Simulation summary

formula; space group; case; method; result; measured
hexagonal Lu2O3; -; -; GGA-PBEsol; "shear modulus (Hill average) 49.35 GPa; Young's modulus (Hill average) 134.5 GPa; elastic constant C11 272.2 GPa; elastic constant C12 156.9 GPa; elastic constant C13 111.0 GPa"; "Lu2O3 (Ia-3): Young's modulus = 204 GPa (powder, sonic resonance); Lu2O3 (Mn2O3 type, Ia-3): shear modulus = 69.31 GPa (polycrystal, 293 K, 96% dense, resonance)"
La2Ti2O7 pyrochlore; -; +1% biaxial strain in the (110) plane; r2SCAN meta-GGA; "density 5.615 g/cm³; mean distance to the nearest neighbour 2.068 Å; shortest distance from La to its first shell of neighbours 2.264 Å; longest distance from La to its first shell of neighbours 2.271 Å; strain normal to the (110) plane -0.751 %"; unstrained La2Ti2O7 (P21): density = 5.6 g/cm³
In3P2Sb; I-4m2; at 1.5 GPa; SevenNet-l3i5 (machine-learned potential); volume 28.8 Å³ per atom; -
WSe2; -; freestanding sheet; DFT-LDA; "mean distance to the nearest neighbour 2.507 Å; height between the outermost atoms 3.330 Å; lattice constant a 3.247 Å; mean distance from the Se site to its 3 nearest neighbours 2.507 Å"; -